With r2SCAN, we obtain for Pb at the In position (PbIn) (site 2 of 3) in beta-In$_2$S$_3$ (substituted fraction x = 1/16) a theoretical largest spacing between adjacent energy levels near the Fermi level of 0.530 eV and a theoretical HOMO-LUMO energy gap ΔE$_{HL}$ of 0.000 eV. When undoped In2S3 (I41/amd) is measured, the band gap is 2.12 eV (powder, optical characterisation).
With r2SCAN, we obtain for a neutral vacancy on the Mg sublattice (VMg) (6-fold site) in Zn$_2$PdMg$_5$ (Fmmm) (32-atom host supercell, chemical potentials taken from the elemental phases) a formation energy E$_f$ of 0.6 eV.
Calculations on the (010) surface of Pb2Cd2S3Te (Cm) (6.1 Å film) with r2SCAN (remark: doubtful: the cells may differ in a second way, such as a distortion that only some of them made, so their differences needn't come from the stated change) yield a γ$_{surf}$ of 0.3 J/m^2.
Calculations on the SnNbTi$_2$ (010) surface (Cmcm) (thickness t = 9.6 Å) with vdW-DF3-opt2 (remark: doubtful: it includes the strain energy of another functional's geometry) yield a γ$_{surf}$ of 1.8 J/m^2.
Calculations on Y at the Zr position (YZr) (site 1 of 2) in Co$_5$Zr$_4$Hf (P4/mmm) (substituted fraction x = 1/16) with PBEsol yield a ΔE$_{sub}$ of 0.5 eV.
Calculations on Sn4S3SeTe4 (P3m1) with r2SCAN+D3(BJ) yield an electronic density of states near the Fermi level (within about 0.4 eV) of 0.247 states/eV per atom.
Calculations on Al$_2$Ti$_8$C$_3$NO$_2$ (Cm) with r2SCAN yield a cell volume per atom of 12 Å^3/atom.
Calculations on a neutral vacancy on the O sublattice (VO) (next to 1 Cd and 3 Sc) in ZnCdSc$_4$O$_8$ (F$\bar{4}$3m) (28-atom host supercell, chemical potentials taken from the elemental phases) with r2SCAN yield a formation energy E$_f$ of 5.2 eV.
Calculations on a neutral Ge-on-Ag antisite defect (GeAg) (site 2 of 2) in Ag$_3$Pd$_{12}$Ge (P4/mmm) (32-atom host supercell, chemical potentials taken from the elemental phases) with MACE-MPA-0 (machine-learned potential) yield a formation energy E$_f$ of -1.8 eV.
Calculations on the AgPd$_2$Sr$_2$ (100) surface (P4/mbm) (thickness t = 14.8 Å) with r2SCAN+SOC (remark: doubtful: it includes the strain energy of another functional's geometry) yield a γ$_{surf}$ of 0.8 J/m^2.
With LDA, we obtain for AlZn$_2$Mg$_2$ (P4/mbm) an electronic density of states near the Fermi level (within about 0.2 eV) of 0.388 states/eV per atom.
With r2SCAN+rVV10, we obtain for the CoFe$_4$Zr$_5$ (110) surface (P4/mmm) (thickness t = 4.4 Å) an electronic density of states near the Fermi level (within about 0.2 eV) of 1.002 states/eV per atom, a spin polarization P close to the Fermi level of -41.00 % and a largest local spin magnetic moment μ$_{spin}$ of 2.503 Bohr magnetons.
Calculations on Ba5LaO6 (C2/m) with vdW-DF-cx yield an electronic density of states near the Fermi level (within about 0.4 eV) of 0.181 states/eV per atom.
Calculations on a neutral vacancy on the Ge sublattice (VGe) in TiGeO$_4$ (I4$_1$md) (48-atom host supercell, chemical potentials taken from the elemental phases) with WC (remark: doubtful: it includes the strain energy of another functional's geometry) yield a formation energy E$_f$ of 9.9 eV.
With r2SCAN+rVV10, we obtain for Ba substituting for Ra in Ra2LuSbO6 (Fm-3m) (7.14% Ba) a theoretical largest spacing between adjacent energy levels near the Fermi level of 4.120 eV and a theoretical HOMO-LUMO energy gap ΔE$_{HL}$ of 4.120 eV.
Calculations on a sheet of Bi2SSeI2 (Pm) (3 layers) with HSE06+D3 yield a theoretical direct gap E$_g$,dir of 2.323 eV and a hole effective mass (harmonic mean over directions) of 1.076 m₀.
With r2SCAN+SOC, we obtain for Al$_3$Pd$_2$Sc$_3$Si (P$\bar{6}$2m) an enthalpy of formation of -0.8 eV atom⁻¹.
Calculations on the Cu$_2$NiMg$_4$ (0001) surface (R$\bar{3}$m) (thickness t = 7.0 Å) with HSE06 yield a theoretical E$_g$ of 0.0 eV.
Calculations on Te at the S position (TeS) (site 4 of 5) in Zn$_6$Hg$_2$S$_5$Se$_3$ (P3m1) (substituted fraction x = 1/15) with PBEsol yield a theoretical HOMO-LUMO energy gap ΔE$_{HL}$ of 0.016 eV.
With PBEsol, we obtain for Si at the In position (SiIn) in CrVO4-type InPO$_4$ (substituted fraction x = 1/6) a ΔE$_{sub}$ of 0.2 eV.
Calculations on the Sn$_3$Se$_4$ (001) surface (C2/m) (thickness t = 18.6 Å) with r2SCAN+rVV10 yield an E$_{vac}$ − E$_F$ of 5.1 eV.
With r2SCAN, we obtain for Zn at the vanadium position (Zn$_{V}$) in C15 V$_2$Ta (substituted fraction x = 1/16) a unit cell dimension a of 7.105 Å, an average distance from the dopant site to its 6 nearest neighbors of 2.553 Å and a volume change per atom of 0.097 %.
With r2SCAN, we obtain for HfZrSn2S8 (C2/m) a cell volume per atom of 24 Å^3/atom.
Calculations on Mo$_5$VTa$_6$C$_2$N$_6$ (Cm) (dopants far apart) with HISS yield an electronic density of states near the Fermi level (within about 0.4 eV) of 0.310 states/eV per atom.
Calculations on Ga3AlSb4 (Amm2) with r2SCAN yield an enthalpy of formation of -0.2 eV atom⁻¹.
Calculations on Cd$_2$SiGePAs$_3$ (P1) with rSCAN yield a theoretical E$_g$ of 0.8 eV.
Calculations on a neutral vacancy on the S sublattice (VS) (site 2 of 4) in Sn$_3$TaS$_8$ (P2/m) (24-atom supercell) with HSEsol yield an electronic density of states near the Fermi level (within about 0.4 eV) of 0.120 states/eV per atom.
With HSE06, we obtain for a neutral interstitial Ar atom (Ar$_{i}$) in CdSrCs$_2$As$_2$ (P$\bar{4}$m2) (48-atom supercell) a maximum displacement of a host atom from its unrelaxed position of 0.434 Å.
With vdW-DF2, we obtain for AlNi$_2$ (Pnma) (remark: doubtful: it includes the strain energy of another functional's geometry) an enthalpy of formation of -0.5 eV atom⁻¹.
With r2SCAN+D3(BJ)-ATM, we obtain for a two-dimensional (2D) nanosheet of GeAs$_2$ a theoretical largest spacing between adjacent energy levels near the Fermi level of 1.566 eV and a theoretical HOMO-LUMO energy gap ΔE$_{HL}$ of 1.566 eV.
With HSE06, we obtain for a slab cut parallel to the (100) plane of WTa$_4$C$_5$ (~14 Å thick ({211} of the parent cubic lattice), outermost Ta replaced by V) (remark: doubtful) an E$_{vac}$ − E$_F$ of 4.4 eV.
Calculations on a neutral vacancy on the Cu sublattice (VCu) in IrCuK$_2$H$_6$ (P$\bar{3}$m1) (60-atom supercell) with r2SCAN yield a mean outward displacement of first-shell atoms from the defect site of 0.004 Å and a maximum displacement of a host atom from its unrelaxed position of 0.116 Å.